DFT results

## SiC (space group P63mc), -0.5% biaxial strain in the (0001) plane
Tersoff (force field) results
volume per atom: 10.3 Å³ per atom
measured: unstrained SiC (R3m): volume = 10.33 Å³/atom (diffraction)

## ordered InSe₀.₂₅S₀.₇₅ (space group P1)
PBE+D3(BJ) results
volume per atom: 23.9 Å³ per atom

## LaLuO3 (space group P3m1), -0.75% biaxial strain in the (0001) plane
MACE-MPA-0 (machine-learned potential) results
volume per atom: 14.6 Å³ per atom

## MgIn2GeO6 (space group P-6m2), at 16 GPa
MACE-MPA-0 (machine-learned potential) results
volume per atom: 11.2 Å³ per atom

## AlIn₂Sb₃ (space group I4̄m2)
r2SCAN results
volume per atom: 33.2 Å³ per atom

## ordered Sn₀.₆₂₅Ge₀.₃₇₅ (space group P4̄3m), -2.4% biaxial strain in the (001) plane
MACE-MPA-0 (machine-learned potential) results
volume per atom: 29.9 Å³ per atom

## HfO₇SiY₂ (space group Cm)
PBEsol results
volume per atom: 14.4 Å³ per atom

## AlC₃V₄ MAX phase (space group P6₃/mmc)
PBE results
volume per atom: 10.5 Å³ per atom